DFT results

When CaZnCu in P4/nmm, No. 129 is calculated with DFT-PBEsol, the average DOS within approximately ±0.2 eV of the Fermi level is 0.487 states/eV per atom, the directionally averaged bare plasma frequency is 5.572 eV, the in-plane Drude plasma frequency is 6.318 eV, the Drude plasma energy ħω_p along the c axis is 3.646 eV, the orientationally averaged ρλ figure of merit is 11.33 10⁻¹⁶ Ω m² and the product of resistivity and electron mean free path in the ab plane is 9.096 10⁻¹⁶ Ω m².

We ran DFT-PBEsol on BaSc2Ag3 in P4/mmm, No. 123 (on the lattice of BaY2Ag3) and found that its ρ0λ along c is 27.01 10⁻¹⁶ Ω m².

When Sn2CN4 in Aea2, No. 41 is calculated with DFT-PBEsol, the atomic volume is 19.0 Å3/atom.

When LaBiO4 in C2/c is calculated with DFT-r2SCAN (remark: doubtful), the harmonic average of the effective mass of holes over crystal directions is 2.344 m_e.

We ran DFT-r2SCAN on Mg2SnSe4 in I-42m, No. 121 and found that its effective mass of electrons is 0.30 m_e.

We ran HISS on TaGeP in P4/nmm, No. 129 and found that its average DOS within approximately ±0.2 eV of the Fermi level is 0.118 states/eV per atom.

When Cu3PO4 in P-3m1 is calculated with DFT (LDA), the effective mass of electrons is 0.81 m_e.

When Pt (Fm-3m) is measured, the volume is 15.09 Å³/atom (diffraction). When hexagonal close-packed platinum is calculated with DFT (LDA), the atomic volume is 14.9 Å3/atom.

We ran DFT-r2SCAN on SrCaMgPAs in Cmc21 (at 1 GPa) and found that its atomic volume is 25.4 Å3/atom.

When ordered ScTe0.5Se1.5 in P1, No. 1 (-3% biaxial strain in the (010) plane) is calculated with DFT (LDA), the calculated electronic band gap is 0.00 eV.

We ran MVS on NaMgBN2 in I-4m2 (-0.75% uniaxial strain along [001]) and found that its calculated electronic band gap is 2.58 eV.

When ordered Ba0.5Sr0.5Cl2 in R-3m, No. 166 is calculated with DFT (LDA) (remark: doubtful: it includes the strain energy of another functional's geometry), the E_form is -2.74 eV per atom.

We ran DFT-r2SCAN on c-titanium disulfide (-0.75% biaxial strain in the (110) plane) (remark: without LO-TO splitting) and found that its ω_max(Γ) is 386 1/cm.

When cubic double perovskite strontium aluminum niobate is calculated with DFT-PBEsol (remark: doubtful: two programs disagree under PBEsol), the minimum optical phonon frequency ω_min at the Γ point (imaginary modes negative) is -47.83 1/cm.

When Cs3Bi2Br9 (P-3m1) is measured, the volume is 38.79 Å³/atom (diffraction). We ran DFT-HSE06 on cesium bismuth bromide perovskite and found that its atomic volume is 41.2 Å3/atom.

We ran DFT-r2SCAN on Ca3Sn2Cu2As4 in P-3m1, No. 164 and found that its average DOS within approximately ±0.4 eV of the Fermi level is 0.092 states/eV per atom.

When Ta6PtSn in Pm-3, No. 200 is calculated with PBEsol+SOC (remark: doubtful: the average over energy may be far from the value at the Fermi level itself, and can even change the other way), the average DOS within approximately ±0.2 eV of the Fermi level is 1.216 states/eV per atom.

We ran DFT-PBEsol on TiVN in P4/nmm, No. 129 and found that its elastic tensor component C33 is 449.0 GPa, its elastic tensor component C44 is 129.9 GPa, its Voigt-Reuss-Hill Poisson ratio ν_VRH is 0.264, its vL (polycrystal) is 8.588 km/s, its S-wave velocity of the polycrystalline material is 4.865 km/s and its Debye temperature from elastic wave velocities is 729.2 K.

When Pb4SnSSe4 in R3m, No. 160 is calculated with DFT-PBEsol, the atomic volume is 27.4 Å3/atom.

When WC-type hafnium monosulfide (+2.4% biaxial strain in the (11-20) plane, other dimensions held) is calculated with DFT-r2SCAN, the average DOS within approximately ±0.2 eV of the Fermi level is 0.064 states/eV per atom, the strain energy Es is 22.32 meV per atom and the mean in-plane stress σ∥ (positive = tensile) is 8.257 GPa.

We ran r²SCAN+D3(BJ)-ATM on HfH2SeS in C2/m, No. 12 and found that its atomic volume is 20.3 Å3/atom.

We ran DFT-r2SCAN on ordered Ni2Ge0.5Si0.5 in P4/mmm, No. 123 and found that its E_form is -0.26 eV per atom.

We ran DFT-r2SCAN on BaCu3O4 in Cmmm, No. 65 (+3% uniaxial strain along [001]) and found that its net spin moment is 0.12 Bohr magnetons per atom.

When NiAsSe in Pmn21 is calculated with HISS, the average DOS within approximately ±0.2 eV of the Fermi level is 0.413 states/eV per atom.

We ran DFT-r2SCAN on PdRh2 in Immm, No. 71 and found that its atomic volume is 14.1 Å3/atom.

We ran DFT-r2SCAN on Al4GaP4As in Imm2 and found that its atomic volume is 20.9 Å3/atom.

When BaMgAu2V2O8 in P-3, No. 147 is calculated with DFT-r2SCAN, the effective mass of electrons is 0.84 m_e.

When unstrained TiCo3 (Pm-3m) is measured, the volume is 11.38 Å³/atom (diffraction). When γ′-TiCo3 (-1.2% biaxial strain in the (110) plane) is calculated with PET-OMat-S (machine-learned potential), the atomic volume is 11.2 Å3/atom.

We ran DFT-HSE06 on SrCu2Te2 in I4/mmm, No. 139 (-1.2% uniaxial strain along [100]) (remark: without LO-TO splitting) and found that its ω_max(Γ) is 139 1/cm.

We ran PET-OMat-S (machine-learned potential) on Er3Sb2Te in P-3m1, No. 164 (remark: without LO-TO splitting) and found that its ω_max(Γ) is 151 1/cm.

We ran DFT-HSE06 on thallium hexafluorophosphate (TlPF6) in R-3, No. 148 (on the lattice of TlAsF6) (remark: doubtful) and found that its calculated electronic band gap is 7.57 eV.

We ran DFT-r2SCAN on MgLa2GeO6 in R-3, No. 148 and found that its E_form is -3.12 eV per atom.